Calculated properties

* tetragonal BaWO4: mBEEF volume per atom 17.3 A^3/atom
* MgBeZn2Se4 in Aem2: r2SCAN meta-GGA electron effective mass 0.18 mₑ
* C3S2 in Cmce, +3% shear, axes [100] and [010]: PBE0 calculated band-gap energy 3.55 eV
* Re5In in Cmmm: SevenNet-l3i5 (machine-learned potential) (remark: without LO-TO splitting) maximum zone-center phonon frequency (no LO-TO splitting) 182 cm⁻¹
* V2NbGa2 in P4/mbm, ε_[110] = -0.8%, uniaxial: HSE06 hybrid DFT volume per atom 14.7 A^3/atom
* As4S2TeSeCl4 in Cm: M06-SX calculated band-gap energy 1.93 eV
* CoGaGe in Pnma, -2.25% biaxial strain in (001), no Poisson relaxation: GGA-PBEsol density of states within about 0.4 eV of the Fermi energy 0.563 states/eV per atom, E_strained − E_unstrained 13.43 meV atom⁻¹, average in-plane normal stress (+ tensile, − compressive) -7.096 GPa
* Hf3Pb in Pm-3n: HSE06 hybrid DFT (remark: doubtful: it includes the strain energy of another functional's geometry) ΔEf -0.03 eV atom⁻¹
* Pb2Cd3SnS6 in P3m1: GGA-PBEsol K0 71 GPa
* MgCdZn4Te6 in P3m1: r2SCAN meta-GGA electron effective mass 0.13 mₑ
* C6H8Bi8S8 in C2/m, at 3 GPa: DFT-LDA (remark: doubtful: the cells may differ in a second way, such as a distortion that only some of them made, so their differences needn't come from the stated change) density of states within about 0.4 eV of the Fermi energy 0.253 states/eV per atom
* Y2GaAl4Si in Amm2, -1.5% biaxial strain in the (001) plane: PET-OMat-S (machine-learned potential) volume per atom 19.0 A^3/atom
* YTaO4 in P-4m2: GLLB-SC hole effective mass (harmonic mean over directions) 1.518 mₑ
* AuHg2InS4 in Pmn2_1: HSE06 hybrid DFT calculated min. direct gap 1.757 eV
* Pb3SeTe2 in P-3m1: GW (G0W0 from HSE06) calculated band-gap energy 1.21 eV
* UIrAl in P-62m: r2SCAN meta-GGA density of states within about 0.2 eV of the Fermi energy 0.841 states/eV per atom, spin polarization ratio near the Fermi energy 32.24 %, maximum local spin moment 1.912 Bohr magnetons [experimental value: ordered moment 0.93 μB (for U, neutron diffraction)]